DFT results

Task: estimate the PBE0@PBE result for the (001) surface of O4SnZr (I41/amd, tetragonal) (film thickness 3.4 Å).
Answer: EA 5.05 eV

Q: What does PBEsol give for the (110) surface of fluorite-type LuH2 (Fm-3m) (3.5 Å film)?
A: The calculated Eg is 0.00 eV.
When bulk LuH2 (cubic fluorite, Fm-3m) is measured, the band gap is 0 eV (metallic, no gap).

Task: estimate the PBEsol result for Lu3O6Y (Cm, monoclinic).
Answer: volume 12.7 Å^3/atom

Q: What does PBE give for the (11-20) surface of α-AlLiO2 (film thickness 8.5 Å)?
A: The surface energy per unit area is 1.99 J m-2.

Q: What does PBEsol give for a (001) film of CaBi2 (about 9 Å thick, with Ba for the outermost Ca)?
A: The average nearest-neighbor distance is 3.150 Å, the z_max − z_min of the atomic positions is 7.681 Å and the distance from a substituted site to the nearest host atom in the film is 3.510 Å.

Q: What does PBE give for pyrite-type AlHO2 (remark: doubtful: it includes the strain energy of another functional's geometry)?
A: The E_f is -2.07 eV/atom.
As measured, Al2O3(H2O) (boehmite, Cmcm) has a formation enthalpy of -471 kcal/mol (298 K).

Task: estimate the PBE result for the (11-20) surface of AlAs5GaIn3 (R3m, rhombohedral) (film thickness 8.4 Å).
Answer: ionisation energy 4.93 eV

Task: estimate the PBEsol result for a neutral silicon monovacancy (V(Si)) (next to 9 Si, 2 Ti and 3 Zr) in Si4TiZr (F222, orthorhombic) (36-atom host supercell, chemical potentials taken from the elemental phases).
Answer: formation energy E_f 2.69 eV

Q: What does PBE give for AlMoRu2 (Fm-3m, cubic)?
A: The density of states within about 0.4 eV of the Fermi energy is 0.781 states/eV per atom.

Q: What does AM05 give for CoNi2Si6 (Immm, orthorhombic)?
A: The density of states within about 0.4 eV of the Fermi energy is 0.170 states/eV per atom.

Q: What does LDA give for an isolated sheet of α-OSn (P4/nmm, tetragonal) (2-layer)?
A: The ionisation energy is 4.65 eV.
As measured, OSn (P4/nmm) has an ionisation energy of 4.65 eV (film, p-type, measured in air, photoelectron spectroscopy in air).

Task: estimate the RPBE result for Nb2AsP (Imm2) (remark: doubtful).
Answer: density of states within about 0.2 eV of the Fermi energy 0.171 states/eV per atom and mean Fermi speed 3.130 10⁵ m/s